First-principles data

We ran AM05 on Al$_2$GaN$_2$As [P3m1] (remark: doubtful: it includes the strain energy of another functional's geometry) and found that its enthalpy of formation is -0.58 eV atom⁻¹.
When VNi2Ga [P4/mmm] is calculated with PBEsol (remark: without LO-TO splitting), the highest phonon wavenumber at q = 0 (without LO–TO splitting) is 283 1/cm.
We ran r2SCAN on PbCuAsS4 [I-4] (I-4 order with 33% unlike pairs) and found that its mean atomic volume is 23.5 Å³ per atom.
When Ga$_2$La [P6/mmm] (-1% uniaxial strain along [1-100]) is calculated with LDA, the mean atomic volume is 22.4 Å³ per atom. Experiment gives unstrained Ga2La (P6/mmm) a volume of 23.79 Å³/atom (diffraction).